Calculated properties

Ti2ZrNbSi8 (space group Cm) by DFT-r2SCAN -> average volume per atom 15.0 Å³/atom
NaHgAs (space group P4/nmm) by DFT-PBEsol -> average volume per atom 23.5 Å³/atom
WAu3 (space group Fm-3m) by DFT-PBE -> average volume per atom 17.3 Å³/atom
L10 PdPt (space group P4/mmm) by DFT-PBEsol -> average volume per atom 14.7 Å³/atom
Pt3ZnSO5 (space group Pm) by DFT-PBE -> average volume per atom 12.7 Å³/atom
tungsten dioxide (space group R3m) by PET-OMAD-S+D3(BJ) (machine-learned potential) -> average volume per atom 11.3 Å³/atom; vs lab value: WO2 (P21/c): volume 11.09 Å³/atom (diffraction)
GaAlSiO5 (space group Pc) by DFT-PBE -> average volume per atom 11.6 Å³/atom
calcium digermanide (space group P63mc) by SevenNet-0 (machine-learned potential) -> average volume per atom 24.1 Å³/atom
CsSnIBr2 perovskite (space group P4/mmm) by DFT-r2SCAN -> average volume per atom 42.8 Å³/atom
Hf3S5Te (space group R3) by PBE+D3(BJ) -> average volume per atom 23.3 Å³/atom
fcc La (space group Fm-3m) by PET-OMat-S (machine-learned potential) -> average volume per atom 36.6 Å³/atom; vs lab value: volume 37.03 Å³/atom (diffraction)
Cd2TeSe (space group P-4m2) by DFT-r2SCAN -> average volume per atom 31.9 Å³/atom
Mg4SnSi3N8 (space group P3m1) by DFT-PBEsol -> average volume per atom 11.6 Å³/atom
HfNbTi2O8 (space group P422) by MACE-MPA-0 (machine-learned potential) -> average volume per atom 10.5 Å³/atom
Al6N3As2P (space group P31m) by DFT (LDA) -> average volume per atom 15.2 Å³/atom
GaAlAs2 (space group Pmn21) by DFT-PBE -> average volume per atom 23.6 Å³/atom
brezinaite (Cr3S4) by DFT-PBE -> average volume per atom 16.9 Å³/atom; vs lab value: volume 15.71 Å³/atom (diffraction)
Ga3As2Sb (space group Imm2) by DFT-PBE -> average volume per atom 25.7 Å³/atom
Al2InGa9Se3S9 (space group P31m) by PBE+D3(BJ) -> average volume per atom 22.9 Å³/atom
alpha-sodium iridate by MACE-MPA-0 (machine-learned potential) -> average volume per atom 11.8 Å³/atom
rock-salt TaC (space group Fm-3m) by AM05 -> average volume per atom 10.9 Å³/atom; vs lab value: volume 11.04 Å³/atom (diffraction)
Bi4Sb4S6Te3Se3 (space group Pm) by PET-OMat-S+D3(BJ) (machine-learned potential) -> average volume per atom 27.4 Å³/atom
CoFe (space group Cmme) by EAM (force field) -> average volume per atom 11.4 Å³/atom; vs lab value: CoFe (Pm-3m): volume 11.66 Å³/atom (diffraction)
AlBP2 (space group P-4m2) by SevenNet-l3i5 (machine-learned potential) -> average volume per atom 14.9 Å³/atom
Ti2TaNbB8 (space group Pmmm) by DFT-PBEsol -> average volume per atom 8.7 Å³/atom
Cd2STe (space group Pmn21) by Stillinger-Weber (force field) -> average volume per atom 29.1 Å³/atom
TaMo3 (space group Fm-3m) by DFT-PBE -> average volume per atom 16.3 Å³/atom
AlGa2B3N3P3 (space group P-62m) by r2SCAN+rVV10 -> average volume per atom 15.1 Å³/atom
VP2O7 (space group P21) by DFT-r2SCAN -> average volume per atom 12.6 Å³/atom; vs lab value: volume 12.38 Å³/atom (diffraction)
BaSrTi2O6 (space group Amm2) by AM05 -> average volume per atom 12.4 Å³/atom
layered alpha-lithium aluminate by MACE-MPA-0 (machine-learned potential) -> average volume per atom 8.3 Å³/atom; vs lab value: LiAlO2 (P41212): volume 10.52 Å³/atom (diffraction)
ScInN2 (space group P3m1) by DFT-PBEsol -> average volume per atom 14.5 Å³/atom